Simulation summary

CdRhNiHg (space group F-43m), on the lattice of CdRhNiIn by DFT-r2SCAN (remark: without LO-TO splitting) -> ω_max(Γ) 188 cm^-1
cubic SrTiIrGa (space group F-43m) by TM -> hole effective mass mh* harmonically averaged over directions 0.456 mₑ
Hg3Be3Se4Te2 (space group P3m1) by WC (remark: doubtful: it includes the strain energy of another functional's geometry) -> formation enthalpy -0.30 eV per atom
trigonal Sn2GeSi5 (space group P3m1) by DFT-HSE06 (remark: doubtful) -> calculated Eg 0.23 eV
rhombohedral La2Rh3Ge (space group R-3m), -4.5% (0001) biaxial strain by DFT-HSE06 -> lowest Γ-point phonon frequency excluding acoustic modes (imaginary reported as negative) 70.19 cm^-1
orthorhombic CaZn2Ga2 (space group Fmmm) by HSE12 -> calculated Eg 0.00 eV
TiNiZnIn (space group F-43m) by BEEF-vdW (remark: without LO-TO splitting) -> ω_max(Γ) 212 cm^-1
tetragonal CsMg4SbBi2 (space group P4/mmm) by HISS -> calculated smallest direct gap 1.537 eV
tetragonal WPtNi2 (space group I-4m2) by DFT (LDA) -> mean density of states in a window of roughly ±0.2 eV centred on EF 0.650 states/eV per atom, average vF 3.174 10⁵ m/s
tetragonal Ca3W2P6 (space group I4/mmm) by DFT-PBEsol -> mean density of states in a window of roughly ±0.4 eV centred on EF 0.511 states/eV per atom
LaCuO2 (space group P63/mmc) by TM -> atomic volume 18.0 A^3/atom; vs measured: LaCuO2 (R-3m): volume 18.10 Å³/atom (diffraction)
hexagonal SiSn (space group P63mc) by MS1 -> atomic volume 27.4 A^3/atom
hexagonal Hf4AsSnN2 (space group P-6m2), in the Hf4AuSnN2 lattice by DFT (LDA) -> calculated Eg 0.00 eV
tetragonal ScNbSn (space group P4/nmm) by DFT-PBEsol -> atomic volume 21.0 A^3/atom
orthorhombic Ga2Te3 (gallium(III) telluride) (space group Imm2) by DFT-PBEsol -> atomic volume 30.4 A^3/atom
trigonal CaAs2O6 (space group P-31m) by DFT (LDA) -> atomic volume 11.1 A^3/atom
hexagonal Au5Cu (space group P-62m), in the Au5Ag lattice by DFT (LDA) -> mean density of states in a window of roughly ±0.2 eV centred on EF 0.304 states/eV per atom
tetragonal MgCu2GeTe4 (space group I-42m), at 4 gigapascals by HISS -> calculated smallest direct gap 1.571 eV
MgScNO (space group Pmma) by DFT-HSE06 -> atomic volume 12.3 A^3/atom
tetragonal ScAgW2O8 (space group I-4m2), at 7.5 gigapascals by DFT-r2SCAN (remark: without LO-TO splitting) -> ω_max(Γ) 1008 cm^-1
rhombohedral Sc2AuAl3 (space group R-3m) by DFT-r2SCAN -> formation enthalpy -0.67 eV per atom
monoclinic Co2NiIn3 (space group C2/m) by DFT-HSE06 -> formation enthalpy 0.41 eV per atom
orthorhombic HfZrN (space group Cmmm) by optB86b-vdW (remark: doubtful: it includes the strain energy of another functional's geometry) -> formation enthalpy -1.39 eV per atom
orthorhombic Zr2V2SnGe (space group Imma) by optPBE-vdW -> mean density of states in a window of roughly ±0.4 eV centred on EF 0.599 states/eV per atom, E_mix (ref. ZrVSn and ZrVGe, both P4/nmm) 28.64 meV per atom